Simulation summary

CsCuS6 (P-1, #2) | revPBE+D3 | a-axis lattice constant 7.030 Å | lattice parameter b 10.567 Å | lattice parameter c 11.115 Å | unit-cell parameter α 74.47 degrees | β 86.44 degrees | angle between the a and b axes 78.50 degrees
B2 ZrIr | HSEsol | magnetization M 0.20 Bohr magnetons per atom
eskolaite (chromium(III) oxide) | vdW-DF3-opt2 (remark: in its own antiferromagnetic order) | magnetization M 0.00 Bohr magnetons per atom
AlVTe2O8 (P2_1/c, #14) | r²SCANh | calculated energy gap 3.90 eV; vs measured: band gap = 2.9 eV (UV-vis diffuse reflectance)
K3NaSn3Se8 (P4/nbm, #125) | DFT (r2SCAN) | a-axis lattice constant 8.235 Å | lattice parameter c 13.795 Å
BaEu2ZnO5 (Pnma, #62) | B3LYP | ΔEf -2.71 eV atom⁻¹
green phase BaTm2CuO5 | r²SCAN0 | a-axis lattice constant 11.959 Å | lattice parameter b 5.570 Å | lattice parameter c 7.004 Å; vs measured: a = 12.095, b = 5.6, c = 7.06 Å (diffraction, on the paper's own axes)
CdCl2-type nickel(II) iodide | DFT (PBE) | ΔEf -0.13 eV atom⁻¹; vs measured: formation enthalpy = -23 kcal/mol (CdCl2 type, 298 K)
AlB2-type titanium diboride (P6/mmm, #191) | vdW-DF-cx | a-axis lattice constant 3.027 Å | lattice parameter c 3.202 Å; vs measured: a = 3.03, c = 3.23 Å
chalcocyanite (copper(II) sulfate) | DFT (r2SCAN) | μ_spin(Cu) 0.70 μB; vs measured: ordered moment = 0.8 μB (CuSO4 type, for Cu, neutron diffraction)
CsCl-type TmCd (Pm-3m, #221) | B3LYP | V/N 25.8 Å³/atom; vs measured: volume = 24.21 Å³/atom (diffraction)
NaCl-type strontium sulphide | r²SCAN-L | ΔEf -2.38 eV atom⁻¹; vs measured: formation enthalpy = -472.4 kJ/mol (298 K)
enargite-type copper thiophosphate | B3LYP | calculated energy gap 2.57 eV
alpha-dysprosium | rev-vdW-DF2 (remark: 4f moments left out) | μ_spin(Dy) 0.00 μB; vs measured: ordered moment = 9.5 μB (for Dy, same in ferromagnetic and helical states, neutron diffraction)
Pb2V2O5(SeO3)2 (P-1, #2) | r²SCAN+rVV10 | V/N 13.8 Å³/atom; vs measured: volume = 14.04 Å³/atom (293 K, diffraction)
NaBrO3 (sodium bromate) (P2_13, #198) | PBE0 | compression modulus 27 GPa; vs measured: bulk modulus = 29.96 GPa (cubic, single crystal, 298 K, Hill average of single-crystal constants, adiabatic, ultrasonic pulse)
Mg3Al2Si3O12 (Ia-3d) | r²SCAN+D4 | V/N 9.3 Å³/atom; vs measured: volume = 9.40 Å³/atom (diffraction)
orthorhombic LaGaO3 (Pnma) | vdW-DF-cx, under hydrostatic pressure | compression modulus 170 GPa; vs measured: bulk modulus = 165 GPa (second-order Birch-Murnaghan fit to published V-P data)
hydrophilite (calcium chloride) | DFT (PBEsol) | a-axis lattice constant 6.202 Å | lattice parameter b 6.415 Å | lattice parameter c 4.127 Å; vs measured: a = 6.24, c = 4.2 Å (on the paper's own axes)
antifluorite potassium sulphide | MS2 | V/N 33.5 Å³/atom; vs measured: volume = 33.65 Å³/atom (diffraction)
scheelite-type BaMoO4 (I41/a) | revPBE | V/N 17.9 Å³/atom; vs measured: volume = 16.67 Å³/atom (298 K, diffraction)
X2-Y2SiO5 (C2/c) | DFT (PBE) (remark: of the electrons alone, at long wavelengths) | refractive index (RI) 1.87 | birefringence 0.0269; vs measured: refractive index = 1.8 (at 420 nm, at emission peak wavelength)
huntite-type gadolinium iron borate | PBE0 | ΔEf -2.40 eV atom⁻¹
Tl3VS4 (I-43m) | RPBE | calculated energy gap 1.96 eV; vs measured: band gap = 1.8 eV